Simulation summary

At the PET-MAD-S 1.6+D3(BJ) (machine-learned potential) level, stannite-type HgCu₂SiTe₄ (+3% biaxial strain in the (110) plane, other dimensions held) (remark: without LO-TO splitting) shows a highest zone-center phonon frequency of 325 cm⁻¹.
At the DFT (PBEsol) level, Ba2BiNbO6 (space group R-3) (-1% biaxial strain in the (0001) plane) (remark: without LO-TO splitting) shows a highest zone-center phonon frequency of 752 cm⁻¹.
At the DFT (r2SCAN) level, Au₅Mn (space group Cmmm, #65) (remark: without LO-TO splitting) shows a highest zone-center phonon frequency of 165 cm⁻¹.
According to DFT (r2SCAN), zincblende indium nitride (remark: without LO-TO splitting) has a highest zone-center phonon frequency of 459 cm⁻¹. Experimentally, InN (F-43m) has a highest zone-centre phonon of 457 cm⁻¹ (film, Raman scattering).
At the DFT (PBEsol) level, TiCuGe (space group I4/mmm, #139) (remark: without LO-TO splitting) shows a highest zone-center phonon frequency of 295 cm⁻¹.
At the hybrid DFT (HSE06) level, ZrBaP₂O₈ (space group P3̄m1, #164) (remark: without LO-TO splitting) shows a highest zone-center phonon frequency of 1226 cm⁻¹.
According to r2SCAN+D3(BJ), TiKCsF₆ (space group P312, #149) (remark: without LO-TO splitting) has a highest zone-center phonon frequency of 594 cm⁻¹.
According to MACE-MPA-0 (machine-learned potential), AlIn₄N₅ (space group R3m, #160) (remark: without LO-TO splitting) has a highest zone-center phonon frequency of 719 cm⁻¹.
At the DFT (r2SCAN) level, CuTi₄ (space group I4/m, #87) (remark: without LO-TO splitting) shows a highest zone-center phonon frequency of 247 cm⁻¹.
According to PET-OMat-S (machine-learned potential), CoRuZrP₂ (space group I4̄m2, #119) (remark: without LO-TO splitting) has a highest zone-center phonon frequency of 500 cm⁻¹.
At the DFT (r2SCAN) level, AuPd₂RhMg₄ (space group R3̄m, #166) (+2% uniaxial strain along [0001], other dimensions held) (remark: without LO-TO splitting) shows a highest zone-center phonon frequency of 292 cm⁻¹.
According to DFT (r2SCAN), BiGaSr₂O₆ (space group C2/m, #12) (on the lattice of Sr2AuBiO6) (remark: without LO-TO splitting) has a highest zone-center phonon frequency of 673 cm⁻¹.
According to PET-OMat-S (machine-learned potential), SnInAg₂Sb₂ (space group R3m, #160) (-1.5% uniaxial strain along [0001]) (remark: without LO-TO splitting) has a highest zone-center phonon frequency of 122 cm⁻¹.
At the MEAM (force field) level, Cr3Si-type PtTi₃ (+2% biaxial strain in the (111) plane, other dimensions held) (remark: without LO-TO splitting) shows a highest zone-center phonon frequency of 352 cm⁻¹.
According to DFT (PBEsol), BeZn4SSe4 (space group R3m) (on the lattice of BeCd4SSe4) (remark: without LO-TO splitting) has a highest zone-center phonon frequency of 423 cm⁻¹.
According to DFT (PBEsol), GaKSe₂ (space group I4/mcm, #140) (remark: without LO-TO splitting) has a highest zone-center phonon frequency of 271 cm⁻¹.